Computed values

## orthorhombic Ag3PS4 (silver tetrathiophosphate) (space group Pmn21, No. 31)
r2SCAN results
formation enthalpy: -0.27 eV atom⁻¹

## orthorhombic Sr-Ni-Sn compound SrNiSn2 (space group Cmcm, No. 63)
PBE results
formation enthalpy: -0.48 eV atom⁻¹

## SrOs2B2 (space group Fddd)
PBEsol results
formation enthalpy: -0.13 eV atom⁻¹

## orthorhombic Pd-Pt-Zn compound Pd2PtZn3 (space group Cmmm, No. 65)
r2SCAN results
formation enthalpy: -0.61 eV atom⁻¹

## cubic Ca-Pd-In compound CaPd2In (space group Fm-3m, No. 225)
PBE results
formation enthalpy: -0.65 eV atom⁻¹

## ScW2B4 (space group Immm)
r2SCAN results
formation enthalpy: -0.66 eV atom⁻¹

## tetragonal Rh6SiAsP (space group I4mm, No. 107)
PBEsol results
formation enthalpy: -0.66 eV atom⁻¹

## tetragonal calcium ruthenium phosphide (CaRu2P2) (space group I4/mmm, No. 139)
r2SCAN results
formation enthalpy: -1.02 eV atom⁻¹

## LaIrGa (space group Pnma)
r2SCAN results
formation enthalpy: -0.86 eV atom⁻¹

## tetragonal Hf-V compound HfV2 (space group I41/amd, No. 141)
r2SCAN results
formation enthalpy: 0.03 eV atom⁻¹

## BeW2S7 (space group C2)
r²SCAN+rVV10 results
formation enthalpy: -0.47 eV atom⁻¹

## tetragonal strontium palladium arsenide (SrPd2As2) (space group P4/mmm, No. 123)
r2SCAN results
formation enthalpy: -0.82 eV atom⁻¹

## delafossite YCuO2 (space group R-3m)
r2SCAN results
formation enthalpy: -2.59 eV atom⁻¹

## orthorhombic dysprosium copper germanide (Dy3Cu4Ge4) (space group Immm, No. 71)
r2SCAN results
formation enthalpy: -0.70 eV atom⁻¹

## tetragonal NbSiSb (space group I4/mmm, No. 139)
r2SCAN results
formation enthalpy: -0.27 eV atom⁻¹

## cubic calcium niobium oxide (CaNb3O3) (space group Pm-3m, No. 221)
r2SCAN results
formation enthalpy: -1.81 eV atom⁻¹

## Na3NO4 (space group P21)
r2SCAN results
formation enthalpy: -1.12 eV atom⁻¹

## hexagonal palladium phosphide (Pd9P) (space group P-62m, No. 189)
r2SCAN results
formation enthalpy: -0.18 eV atom⁻¹

## hexagonal Li-Rh compound LiRh (space group P-6m2, No. 187)
r2SCAN results
formation enthalpy: -0.17 eV atom⁻¹

## hexagonal K-Au compound KAu5 (space group P6/mmm, No. 191)
PBE results
formation enthalpy: -0.23 eV atom⁻¹

## C49 hafnium disilicide
r2SCAN results
formation enthalpy: -0.56 eV atom⁻¹

## rhombohedral CuMg2O2F (space group R-3m, No. 166)
r2SCAN results
formation enthalpy: -2.45 eV atom⁻¹

## rhombohedral lanthanum copper oxide (La3CuO5) (space group R3m, No. 160)
r2SCAN results
formation enthalpy: -3.12 eV atom⁻¹

## full-Heusler Co2MnGe
r2SCAN results
formation enthalpy: -0.27 eV atom⁻¹
measured: formation enthalpy = -126.4 kJ/mol (powder, 298 K, high-temperature direct synthesis calorimetry)

## tetragonal Gd-Cu-In compound Gd2Cu2In (space group P4/mbm, No. 127)
r2SCAN results
formation enthalpy: -0.39 eV atom⁻¹

## trigonal Ac-Mg-Pd compound AcMg2Pd2 (space group P-3m1, No. 164)
r2SCAN results
formation enthalpy: -0.54 eV atom⁻¹

## K3WP3 (space group Cmc21)
r²SCAN+rVV10 results
formation enthalpy: -0.44 eV atom⁻¹

## tetragonal Mg-Ga compound MgGa (space group I41/a, No. 88)
r2SCAN results
formation enthalpy: -0.17 eV atom⁻¹
measured: formation enthalpy = -21.07 kJ/mol, or -0.1092 eV/atom (derived from measured fusion and liquid mixing enthalpies, fusion and mixing calorimetry)

## monoclinic KNa(N3)2 (space group C2/m, No. 12)
r²SCAN+rVV10 results
formation enthalpy: -0.17 eV atom⁻¹

## hexagonal BaCdOSe (space group P63mc, No. 186)
r²SCAN+rVV10 results
formation enthalpy: -1.90 eV atom⁻¹

## cubic Pt-Be compound PtBe (space group Pm-3m, No. 221)
PBE results
formation enthalpy: -0.73 eV atom⁻¹

## rhombohedral HfGeN2 (space group R3m, No. 160)
r²SCAN+rVV10 results
formation enthalpy: -0.76 eV atom⁻¹